DFT results

r²SCAN+rVV10 run on Ca₃MgTeSe₃ (#123) finished: theoretical least direct gap = 2.29 eV
DFT-HSE06 run on Mg₆AsPN₂ (#121) finished: theoretical least direct gap = 2.27 eV, theoretical band gap with spin-orbit coupling = 2.23 eV
DFT-HSE06 run on Sc2TiO5 (P21/m) finished: theoretical least direct gap = 5.41 eV, density = 3.63 g/cm³, energy above competing phases = -22 meV/atom
DFT-HSE06 run on Ga₃HfSe₃S₂ (#156) finished: theoretical least direct gap = 1.80 eV, theoretical band gap with spin-orbit coupling = 1.11 eV
DFT-HSE06 run on Cs₂CdHfS₄ (#70) finished: theoretical least direct gap = 4.06 eV
DFT-HSE06 run on La2H2TeF2 (R-3m) finished: theoretical least direct gap = 2.46 eV, theoretical band gap with spin-orbit coupling = 2.18 eV, density = 6.02 g/cm³, energy above competing phases = 68 meV/atom
DFT-r2SCAN run on Li₂ScSiN₃ (#12) finished: theoretical least direct gap = 2.68 eV
DFT-HSE06 run on CuAuGa₂S₄ (#82) finished: theoretical least direct gap = 1.63 eV, theoretical band gap with spin-orbit coupling = 1.58 eV
DFT-HSE06 run on Cs2InGaO4 (I-4) finished: theoretical least direct gap = 4.08 eV, theoretical band gap with spin-orbit coupling = 4.03 eV, density = 5.47 g/cm³, energy above competing phases = 14 meV/atom
DFT-HSE06 run on GaAlO3 (Pna21) finished: theoretical least direct gap = 5.45 eV, theoretical band gap with spin-orbit coupling = 5.45 eV [experiment: GaAlO3 (alloy, R-3c): band gap = 6.45 eV (film, XPS energy-loss onset)]
DFT-HSE06 run on Li₃Ga₅N₆ (#8) finished: theoretical least direct gap = 2.84 eV, density = 5.14 g/cm³
DFT-HSE06 run on epsilon-MoO₃ finished: theoretical least direct gap = 4.20 eV [experiment: MoO3 (orthorhombic alpha-MoO3, Pnma): smallest direct gap = 3.2 eV (nanostructure, diffuse reflectance spectroscopy)]